monoclinic TaSnSe4 in P2/m
functional: rev-vdW-DF2
remark: without LO-TO splitting
highest-frequency Γ mode without LO–TO splitting: 207 cm-1

orthorhombic Ta2SiGe in Pmm2
functional: PET-OMAD-S (machine-learned potential)
Hill shear modulus: 49.55 GPa
E_Hill: 135.9 GPa
ν (Hill average): 0.372
polycrystalline P-wave velocity: 4.505 km s⁻¹
isotropic aggregate VS: 2.035 km s⁻¹
ΘD (elastic): 270.9 K

Sn6SSe3Te2 in C2/m
functional: r2SCAN+rVV10
volume: 28 Å^3/atom

hexagonal TaVN2 in P-6
functional: SevenNet-0 (machine-learned potential)
enthalpy of formation: -0.9 eV per atom

delafossite CuInO2, uniaxially strained by -3% along [0001]
functional: PBE
a-axis lattice constant: 3.403 Å
cell length c: 16.99 Å
ρ_calc: 6.147 g/cm³
mean nearest-neighbor separation: 1.919 Å
shortest center-to-vertex distance in the Cu coordination polyhedron: 1.823 Å
maximum first-shell bond length around copper: 1.823 Å
expt.: unstrained CuInO2 (R-3m): a = 3.292, c = 17.388 Å (diffraction)

cubic perovskite CaNbO3 in Pm-3m
functional: PBEsol
D(E) averaged from about 0.2 eV below to about 0.2 eV above EF: 0.240 states/eV per atom

rhombohedral K2CaCo2F8 in R-3m
functional: PBE+U
total magnetic moment per atom: 0.5 μB per atom

rhombohedral Ge2ZrSnO6 in R3m, pressurized to 6 GPa
functional: PBEsol
ΔV/V: -4.893 %

orthorhombic In2GaAlSb4 in Pmm2, uniaxially strained by -3% along [010]
functional: PBEsol
ΔE vs. the undeformed cell: 6.149 meV per atom
uniaxial tensile stress (negative in compression): -2.057 GPa

AlCu in Pm-3m
functional: CHGNet 0.3.0 (machine-learned potential)
remark: doubtful: the cell is unstable against strain in DFT
incompressibility: 120 GPa

Ti2W2MoS10, sheet
functional: PBEsol
work function Φ: 6.0 eV

tetragonal Cs2SrPbCl6 in P4/mmm
functional: PET-OMAD-S (machine-learned potential)
volume: 35 Å^3/atom

orthorhombic CdHgSTe in Pmm2, (001) in-plane biaxial strain of -1%
functional: PBE
theoretical energy band gap: 0.0 eV

tetragonal GaAlN2 in P4/mmm
functional: GW (G₀W₀@PBE)
theoretical energy band gap: 1.7 eV

orthorhombic SrFeGaO4 in Pnma
functional: PBE+U
total magnetic moment per atom: 0.0 μB per atom

tetragonal Tl2Ba2CuO6, uniaxially strained by +3% along [110]
functional: PBE
volume: 17 Å^3/atom
expt.: unstrained Tl2Ba2CuO6 (Cmce): volume 15.87 Å³/atom (diffraction)

trigonal Mo2Se3Te in P3m1, uniaxially strained by -1% along [11-20]
functional: MACE-MPA-0+D3(BJ) (machine-learned potential)
remark: without LO-TO splitting
highest-frequency Γ mode without LO–TO splitting: 331 cm-1

tetragonal Co3BGe in I4/mcm
functional: PBE
a-axis lattice constant: 5.243 Å
cell length c: 7.822 Å

monoclinic Ta3WSi2 in C2
functional: PBE
D(E) averaged from about 0.4 eV below to about 0.4 eV above EF: 0.637 states/eV per atom

Li2FeO3 in C2/m
functional: PBE+U
D(E) averaged from about 0.4 eV below to about 0.4 eV above EF: 0.280 states/eV per atom
spin polarization P close to the Fermi level: 100 %
largest on-site spin moment: 3.705 μ_B

hexagonal Pt2Ge in P63/mmc, pressurized to 4.5 GPa
functional: PBEsol
ΔV/V: -2.334 %

In3Al2P2As3 in R3m
functional: LDA
volume: 25 Å^3/atom

trigonal Ge2Al2O5 in P-3m1, in the unit cell of Ge2Ga2O5
functional: PBE0
theoretical energy band gap: 1.6 eV

tetragonal Li2SnWO6 in P4/m
functional: PBEsol
incompressibility: 150 GPa